Simulation summary

hexagonal Na1 P1 Sr1 [No. 189] by HSE06 hybrid DFT → calculated least direct gap 2.04 eV, calculated band gap with spin-orbit coupling 2.03 eV
trigonal Al4 As6 Cl2 Mg3 S8 [No. 164] by HSE06 hybrid DFT → calculated least direct gap 2.41 eV
hexagonal Ga4 In2 O9 [No. 193] by HSE06 hybrid DFT → calculated least direct gap 3.50 eV, calculated band gap with spin-orbit coupling 3.37 eV
triclinic O5 V2 [No. 1] by HSE06 hybrid DFT → calculated least direct gap 2.69 eV; vs lab value: O5 V2 (Pmmn): smallest direct gap 2.3 eV (powder, diffuse reflectance)
orthorhombic Ba2 O3 Pt1 [No. 71] by HSE06 hybrid DFT → calculated least direct gap 1.87 eV, calculated band gap with spin-orbit coupling 1.71 eV, density 8.19 g/cm³, energy above competing phases -42 meV/atom
monoclinic Ca1 K2 O4 Sn1 [No. 13] by HSE06 hybrid DFT → calculated least direct gap 4.38 eV, density 4.18 g/cm³, energy above competing phases -13 meV/atom
Cu2WMoO8 [C2/m] by HSE06 hybrid DFT → calculated least direct gap 3.49 eV
cubic K2 Mo1 O4 [No. 227] by r2SCAN meta-GGA → calculated least direct gap 5.06 eV
hexagonal In1 Li1 N1 [No. 194] by HSE06 hybrid DFT → calculated least direct gap 1.62 eV
trigonal B1 Se1 [No. 164] by HSE06 hybrid DFT → calculated least direct gap 4.17 eV, calculated band gap with spin-orbit coupling 3.38 eV, density 3.96 g/cm³, energy above competing phases 20 meV/atom
monoclinic H2 O4 Rh1 Tl1 [No. 4] by HSE06 hybrid DFT → calculated least direct gap 1.87 eV
triclinic Cs3 Cu6 Re1 Se8 Te4 Ti2 [No. 1] by HSE06 hybrid DFT → calculated least direct gap 0.56 eV, calculated band gap with spin-orbit coupling 0.52 eV
alpha-La2S3 by HSE06 hybrid DFT → calculated least direct gap 1.73 eV; vs lab value: La2S3 (γ, Th3P4-defect structure, I-43d): optical gap 2.8 eV
orthorhombic K2 O4 Pd1 Zn2 [No. 55] by HSE06 hybrid DFT → calculated least direct gap 3.03 eV
CuMgBeAlS4 [P21] by HSE06 hybrid DFT → calculated least direct gap 3.61 eV
orthorhombic C1 La2 N2 O2 [No. 64] by HSE06 hybrid DFT → calculated least direct gap 4.94 eV, calculated band gap with spin-orbit coupling 4.84 eV